With PBE0@PBE, we obtain for rhombohedral Ba2BiTaO6 (R-3) (-1% axial strain in the [0001] direction) a computed direct gap E_g,dir of 4.324 eV. As measured, Ba2BiTaO6 (R-3) has a band gap of 3.2 eV (film, 40 nm, optical absorption).
With PBE, we obtain for tetragonal PbSn4Te5 (I4/mmm) (+2% axial strain in the [100] direction) (remark: doubtful: the gap is so narrow that the bands may be crossed or inverted) a computed direct gap E_g,dir of 0.188 eV.
With HSE06@PBE, we obtain for rhombohedral ordered Cs0.5Li0.5TaO3 (R32) (constrained to the RbLiTa2O6 lattice) a computed direct gap E_g,dir of 3.960 eV.
Calculations on orthorhombic LaHfNO2 (I2_12_12_1) with PBEsol yield a computed direct gap E_g,dir of 2.720 eV. Experiment gives LaHfNO2 (Pnma) a band gap of 3.35 eV.